r²SCAN run on YSc2N3 (P-3m1, no. 164) finished: K0 = 194 GPa
GGA-PBEsol run on LiPtGa2 (Fm-3m, no. 225) finished: K0 = 120 GPa
MACE-MPA-0+D3(BJ) (machine-learned potential) run on CsCdP3O6 (R3, no. 146) finished: K0 = 34 GPa
LDA run on MgO (F-43m), on the lattice of ZnO finished: K0 = 139 GPa [experiment: unstrained MgO (phase not stated): bulk modulus 165.7 GPa (100 K, adiabatic)]
PET-OMAD-S (machine-learned potential) run on GaAlB2N4 (R3m) finished: K0 = 249 GPa
GGA-PBE run on SnGe (F-43m) finished: K0 = 43 GPa
PET-OMat-S (machine-learned potential) run on Ti3HfCN3 (Amm2, no. 38) finished: K0 = 252 GPa
AM05 run on NaHg3 (Pm-3m, no. 221) (remark: doubtful: the pseudopotential, basis or grid may have caused an error) finished: K0 = 73 GPa
PET-MAD-S 1.6 (machine-learned potential) run on Ca2SnPCl3 (P4/mmm, no. 123) finished: K0 = 43 GPa
GGA-PBE run on Ta2Nb2CN3 (P4/mmm, no. 123) finished: K0 = 319 GPa
PET-OMat-S (machine-learned potential) run on Na2MgMn3O8 (R-3m) finished: K0 = 111 GPa
GGA-PBE run on LiZnVS4 (I-4, no. 82), under an applied pressure of 0.5 GPa finished: K0 = 25 GPa
PET-MAD-S 1.6 (machine-learned potential) run on CuAu-ordered CuInTe2 (P-4m2), at 2 GPa finished: K0 = 57 GPa [experiment: CuInTe2 (chalcopyrite, I-42d) at ambient pressure: bulk modulus 45.4 GPa]
GGA-PBEsol run on 3C-SiC finished: K0 = 221 GPa [experiment: bulk modulus 225 GPa (zinc blende (3C, beta), quoted earlier experiment)]
PET-MAD-S 1.6 (machine-learned potential) run on CsSr2AsI2 (P-6m2, no. 187) finished: K0 = 21 GPa
PET-OMat-S (machine-learned potential) run on RbPbBr3 (Pm-3m), at 2 GPa finished: K0 = 27 GPa
GGA-PBE run on ScTi3N4 (Pm-3m, no. 221), using the ScIn3N4 cell parameters finished: K0 = 75 GPa
PET-OMat-S (machine-learned potential) run on Fe (Fm-3m, no. 225) finished: K0 = 108 GPa [experiment: Fe (α, bcc, Im-3m): bulk modulus 173 GPa (single crystal, 298 K, derived from measured single-crystal elastic constants)]
MACE-MPA-0 (machine-learned potential) run on NaLi2O3 (Amm2, no. 38) finished: K0 = 46 GPa
EAM (force field) run on Fe2CoPt3Ni2 (Pmm2, no. 25) finished: K0 = 198 GPa
PET-OMat-S (machine-learned potential) run on Hf2Zr2C3N (R-3m, no. 166) finished: K0 = 230 GPa
PET-MAD-S 1.6 (machine-learned potential) run on Ta4NbN5 (P-6m2, no. 187) finished: K0 = 269 GPa
PET-OMat-S (machine-learned potential) run on Ge3S2Se (P-3m1, no. 164) finished: K0 = 58 GPa
LDA run on Ge2SSe (R-3m, no. 166) finished: K0 = 74 GPa
MACE-MPA-0 (machine-learned potential) run on MgZn5Te6 (Cm) finished: K0 = 44 GPa
GGA-PBEsol run on AuInSn (F-43m, no. 216) finished: K0 = 75 GPa
MACE-MPA-0 (machine-learned potential) run on Co2Ni5Al7 (P2/m, no. 10) finished: K0 = 175 GPa
PET-OMAD-S (machine-learned potential) run on ZrTiVN3 (P-3m1, no. 164), ordered, space group P-3m1, 33% unlike pairs finished: K0 = 263 GPa
PET-MAD-S 1.6+D3(BJ) (machine-learned potential) run on Y6GaAlN8 (C2/m) finished: K0 = 170 GPa
GGA-PBEsol run on HgMg3S3Se (P3m1, no. 156) finished: K0 = 56 GPa
MACE-MPA-0 (machine-learned potential) run on Fe2PtCo (Pmmm, no. 47) finished: K0 = 191 GPa
r²SCAN run on Ag2ZnSiSe4 (I-4) finished: K0 = 58 GPa